ordered ScTe0.5S0.5 (R3m, No. 160), S_Te⁰, simulation box of 28 atoms | DFT (r2SCAN) (remark: doubtful: the average over energy may be far from the value at the Fermi level itself, and can even change the other way) | near-Fermi-level density of states (DOS, window half-width ≈ 0.4 eV) 0.399 states/eV per atom
Ge3Bi2Te6 (Cm, No. 8), Se_Te (site 4 of 6), 1 of 18 replaced | DFT-LDA (remark: doubtful: it includes the strain energy of another functional's geometry) | substitution energy E_sub -0.35 eV
La3Bi2S (P-3m1), C substituting for S, 1 in 4 | SOGGA | near-Fermi-level density of states (DOS, window half-width ≈ 0.4 eV) 0.341 states/eV per atom
TaWS3Se (Pm, No. 6) | SOGGA | near-Fermi-level density of states (DOS, window half-width ≈ 0.4 eV) 0.459 states/eV per atom
SrNi2Zn3 (P6/mmm, No. 191) | DFT (r2SCAN) | unit cell dimension a 5.416 Å | cell parameter along the c axis 3.866 Å
Hg3Zn2Te5 (Imm2) | PET-OMAD-S (machine-learned potential) | B0 43 GPa
Ta6Cr5Mn (Immm) | hybrid DFT (HSE06) (remark: doubtful: it includes the strain energy of another functional's geometry) | E_form 0.44 eV/atom
CaZrNbVO8 (I-4m2) | DFT (PBEsol) | Debye temperature ΘD from the average sound velocity 470.2 K
Ir4Pt4Cu5Ni (P1, No. 1) | hybrid DFT (HSE06) | near-Fermi-level density of states (DOS, window half-width ≈ 0.4 eV) 0.642 states/eV per atom
BaPbSrCaTe4 (P2/m) | TM | volume per atom 36.5 Å³ per atom
gadolinium aluminate perovskite, Zn_Al, 1 of 8 replaced | hybrid DFT (HSE06) | computed widest band gap in the vicinity of the Fermi level 5.814 eV | computed highest occupied to lowest unoccupied eigenvalue gap 0.796 eV | net μ_spin per cell 57 μ_B | maximum local spin moment 6.940 μ_B [expt.: undoped GdAlO3 (Pnma): optical gap = 7.08 eV (host exciton energy)]
CaPtZn3 (Cmcm), (110) surface, 10.3 Å film | DFT (PBEsol) | work function 4.06 eV